Computed values

With r²SCAN+rVV10, we obtain for CsPd2Sb2 (I4/mmm) a formation energy of -0.48 eV/atom.

Calculations on Zr2Co (I4/mcm) (ISPIN = 1) with DFT (r2SCAN) yield a formation energy of -0.16 eV/atom. Experimentally, Zr2Co (I4/mcm) has a formation enthalpy of -79.3 kJ/mol, or -0.274 eV per atom (by direct synthesis calorimetry).

Calculations on NbI2Cl (P-1) with r²SCAN+D4 yield a formation energy of -0.94 eV/atom.

With r²SCAN+U, we obtain for KCoCrF6 (F-43m) a formation energy of -2.85 eV/atom.

Calculations on Cd2V2O7 (C2/m) with r²SCAN+rVV10 yield a formation energy of -2.19 eV/atom.

With DFT (r2SCAN), we obtain for Y2B4O8(C2O4) (P-1) a formation energy of -2.56 eV/atom.

Calculations on NaSr2Fe2O6 (I4/mmm) with DFT (r2SCAN) yield a formation energy of -2.20 eV/atom.

Calculations on NaScSn (Pnma) with DFT (r2SCAN) yield a formation energy of -0.40 eV/atom.

With DFT (r2SCAN), we obtain for Rb2RhH5 (Cmcm) a formation energy of -0.24 eV/atom.

Calculations on CoAlO3 (R32) with DFT (r2SCAN) yield a formation energy of -2.29 eV/atom.

With DFT (r2SCAN), we obtain for K2O (P21/c) a formation energy of -1.13 eV/atom. Measurements on K2O (Fm-3m) find a formation enthalpy of -361.5 kJ/mol (298 K).

With DFT (r2SCAN), we obtain for NiVN (P4/nmm) a formation energy of -0.70 eV/atom.

With r²SCAN+U, we obtain for Fe11O16 (P2/m) a formation energy of -1.66 eV/atom.

With DFT (r2SCAN), we obtain for Tl2Hg5Te6 (C2/c) a formation energy of -0.17 eV/atom.

With DFT (r2SCAN), we obtain for RbSrAs (P4/nmm) a formation energy of -0.97 eV/atom.

With r²SCAN+rVV10, we obtain for YAg3Cl6 (R3) a formation energy of -1.46 eV/atom.